First-principles data

Within r²SCAN+rVV10, MoO3 in R3m, rhombohedral is found to have a V/N of 14.1 A^3/atom. Experimentally, MoO3 (Pnma) has a volume of 12.68 Å³/atom (293 K, diffraction).

10H-SiC in P3m1, trigonal was studied in r²SCANh, where its V/N equals 10.3 A^3/atom. In experiments on it, the volume is 10.34 Å³/atom (diffraction).

α-SeO2 was studied in r²SCAN+rVV10, where its V/N equals 14.5 A^3/atom. Experiment gives it a volume of 14.65 Å³/atom (173 K, diffraction).

Be4Co in I4/m, tetragonal was studied in r2SCAN meta-GGA, where its V/N equals 8.1 A^3/atom.

ordered Ge0.5Si0.5O2 in Cmmm, orthorhombic was studied in HSE06 hybrid DFT, where its V/N equals 8.5 A^3/atom.

Within r2SCAN meta-GGA, Ba3Pb3Ti5SnO18 in Cm is found to have a V/N of 13.0 A^3/atom.

Within r2SCAN meta-GGA, YbS2 in Pa-3, cubic is found to have a V/N of 23.3 A^3/atom. When YbS2 (P4/nmm) is measured, the volume is 19.06 Å³/atom (diffraction).

Within r2SCAN meta-GGA, Co10Mn13B6 in Fm-3m, cubic is found to have a V/N of 10.6 A^3/atom.

ZnGeAs2 in Pbam was studied in r²SCAN+rVV10, where its V/N equals 22.8 A^3/atom. Experimentally, ZnGeAs2 (I-42d) has a volume of 22.40 Å³/atom (diffraction).

Within HSE06+D3, Bi2Pb2Te3Se2 in P-3m1, trigonal is found to have a V/N of 30.3 A^3/atom.

Within r²SCAN+rVV10, Al2SiAs2Se2 in P-42m, tetragonal is found to have a V/N of 22.9 A^3/atom.

Within r²SCAN+rVV10, CdGaAsS in R3m is found to have a V/N of 23.6 A^3/atom.

SnPbS2 in Pmc2_1, orthorhombic was studied in HSE06+D3, where its V/N equals 24.0 A^3/atom.

Within HSE06 hybrid DFT, Al2Sr3O6 in R-3c, rhombohedral is found to have a V/N of 15.3 A^3/atom.

ordered BaSn2Te2.5Se0.5 in P-3m1, trigonal was studied in r²SCAN+rVV10, where its V/N equals 34.4 A^3/atom.

GaCd2Ag2AsSe6 in Cm, monoclinic was studied in r2SCAN meta-GGA, where its V/N equals 26.4 A^3/atom.

Na3BO3 in P63/m was studied in r2SCAN meta-GGA, where its V/N equals 12.1 A^3/atom. As measured, Na3BO3 (P21/c) has a volume of 12.18 Å³/atom (diffraction).

NbHfC2 in I4_1/amd, tetragonal was studied in r2SCAN meta-GGA, where its V/N equals 11.8 A^3/atom.

ordered Ba0.25Sr0.75MnO3 in P-6m2, hexagonal was studied in r²SCAN+U, where its V/N equals 12.0 A^3/atom.

Within r2SCAN meta-GGA, Al4Li5 in P-3m1, trigonal is found to have a V/N of 16.0 A^3/atom.

TlInSeS in R3m was studied in r2SCAN meta-GGA, where its V/N equals 25.7 A^3/atom.

Within HSE06 hybrid DFT, Ga3Hg2Cu3Ge4Te16 in P2, monoclinic is found to have a V/N of 30.8 A^3/atom.

KBa11Ru3OsH24O3F in Pm was studied in r2SCAN meta-GGA, where its V/N equals 14.6 A^3/atom.

AlZnCs2As2I in I-4m2, tetragonal was studied in r2SCAN meta-GGA, where its V/N equals 31.6 A^3/atom.

Ga4Sb3As in I-42m was studied in r²SCAN+rVV10, where its V/N equals 26.9 A^3/atom.

HgPd2Se3 in P-3m1 was studied in r2SCAN meta-GGA, where its V/N equals 21.2 A^3/atom.

Within r2SCAN meta-GGA, Sn2HgCu5Te4Se4 in P-42m, tetragonal is found to have a V/N of 26.1 A^3/atom.

Within r²SCAN+rVV10, Ir3Ga2S2 in R-3m is found to have a V/N of 15.9 A^3/atom.

Within r2SCAN meta-GGA, CuPt-ordered In0.5Al0.5P is found to have a V/N of 23.0 A^3/atom.

Within HSE06 hybrid DFT, Nb2LaBaO3N3 in P1, triclinic is found to have a V/N of 13.7 A^3/atom.

Within r2SCAN meta-GGA, BeLa2O4 in P2_1/c, monoclinic is found to have a V/N of 12.7 A^3/atom.

Within r²SCAN+rVV10, In4Ga3Al in I4/mmm is found to have a V/N of 21.6 A^3/atom.